1. ordered MgSi₀.₂₅Ge₀.₇₅N₂ (P4̄, #81): DD-r2SCANH computed E_gap 5.13 eV
2. sodium mercury gallium sulfide NaHg₂GaS₄ (C2, #5): HSE06 computed E_gap 1.93 eV
3. NiO (R-3m), +1.5% uniaxial strain along [1-100]: HSE06 (remark: doubtful: the k-points may have missed a band edge, or a crossing of bands) computed E_gap 4.67 eV [experiment: unstrained NiO (R-3m): band gap = 4.0 eV (powder, O K-edge x-ray emission and absorption)]
4. potassium cadmium arsenide K₄CdAs₂ (R3̄m, #166): HSE06 computed E_gap 1.20 eV
5. intermetallic TiBi (Pm3̄m, #221): SCAN computed E_gap 0.00 eV
6. intermetallic Pd₃Cu₂In₂ (R3̄m, #166): HSE06 computed E_gap 0.00 eV
7. Zr₂N₂O (C2/m, #12), +1% (100) biaxial strain: r²SCAN computed E_gap 2.09 eV
8. CuO (copper(II) oxide) (Cmce, #64), uniaxially strained by -0.5% along [100]: LDA computed E_gap 0.00 eV
9. BaAgAlGa2 (Imm2): r²SCAN computed E_gap 0.00 eV
10. Ti₂HfS₂Se₄ (P3m1, #156), in the unit cell of HfZr₂S₂Se₄: LDA (remark: doubtful: the gap is so narrow that the bands may be crossed or inverted) computed E_gap 0.04 eV
11. CBr₄ (carbon tetrabromide) (I4̄2m, #121), at a pressure of 1 GPa: HISS+SOC computed E_gap 4.52 eV
12. NpB2Ge (R-3m): LDA computed E_gap 0.00 eV
13. Co7Ni2Cu (P3m1), -1.2% uniaxial strain along [0001]: PBEsol computed E_gap 0.00 eV
14. CO₁₄ (R3̄m, #166): DD-r2SCANH computed E_gap 10.27 eV
15. intermetallic Nb₂InSn₃ (Fdd2, #43): HSE06 computed E_gap 0.00 eV
16. C₂₀H₁₄F₄O₄ (P1̄, #2), at a pressure of 1 GPa: PBEsol+D3(BJ) computed E_gap 2.36 eV